First-principles data

Formula  Symmetry  Case  Method  Remark  Result  expt.
HfSnS2Se2  Pm  two-dimensional (2D) nanosheet, 1 layer  HSE  doubtful  electron affinity χ 6.12 eV  -
RuNbO4  Cmmm  -  BLYP  -  D(E) averaged from about 0.4 eV below to about 0.4 eV above E_F 0.634 states/eV per atom; maximum atom-resolved spin moment 0.001 Bohr magnetons  -
O3-LiMoO2(11-20) surface  -  4.1 Å film  GGA-PBEsol  -  average nearest-neighbor distance ⟨d_NN⟩ 2.002 Å; slab thickness d between the centres of the outermost atoms 2.825 Å; shortest interatomic distance d_min 1.977 Å  -
CuPt-ordered GaAlAs2(11-20) surface  -  8.0 Å film  DFT-LDA  -  electron affinity χ 4.26 eV  -
HfMoN2 (hafnium molybdenum nitride)  P-6m2  Zr_Hf center, 11.1% Zr  revTPSS  -  D(E) averaged from about 0.4 eV below to about 0.4 eV above E_F 0.286 states/eV per atom  -
SrAgSF(100) surface  P4/nmm  8.1 Å film  PBEsol+D3(BJ)  doubtful: it includes the strain energy of another functional's geometry  surface energy per unit area 1.06 J/m²  -
AlGaN2 (aluminum gallium nitride)  Cm  under -1% of biaxial strain in the (11-20) plane  GGA-PBEsol  -  unit cell dimension a 5.390 Å; b-axis length 3.170 Å; unit cell dimension c 5.042 Å  -
Sc3In2N5 (scandium indium nitride)  C2/m  (100) surface plane, 9.2 Å film  GGA-PBE  -  calculated bandgap energy 0.00 eV  -
PbCaZrTiO6  I-4  -  mBJ  doubtful  CBM effective mass 1.28 m_0  -
Mg3Zn5Te8 (magnesium zinc telluride)  Pmm2  neutral V_Te center (site 5 of 5), 32-atom cell  GGA-PBEsol  -  mean radial shift ⟨Δr⟩ of the defect's first neighbours (negative if inward) -0.181 Å; max. displacement of host atoms 0.842 Å  -
Cs2Ni3Se4  Fmmm  neutral Ni vacancy (site 2 of 2), 36-atom cell  HSE  doubtful  cell spin magnetic moment 2 Bohr magnetons  -
CsRbAgInBr6  F-43m  Mg_Ag center, 1 in 4  GGA-PBEsol  -  calculated maximum gap around the Fermi energy 0.364 eV; calculated gap between the highest occupied and lowest unoccupied levels 0.000 eV  -
Ga2PAs  P3m1  -  DFT-LDA  -  calculated bandgap energy 0.84 eV  Ga2PAs (alloy, F-43m): band gap 2.0 eV (300 K)
Hf3ZrTi2N6 (hafnium zirconium titanium nitride)  C2/m  (100) surface plane, 14.1 Å film  r²SCAN  -  D(E) averaged from about 0.2 eV below to about 0.2 eV above E_F 0.406 states/eV per atom  -
PdTaNbS6  Cm  sheet, 1 layer  GGA-PBE  -  D(E) averaged from about 0.2 eV below to about 0.2 eV above E_F 0.159 states/eV per atom  -
zinc-blende ZnSe  F-43m  (110) surface, 6.0 Å film  TPSS  -  electron affinity χ 3.52 eV  electron affinity 4.12 eV ((110) face, photoemission ionisation energy minus band gap)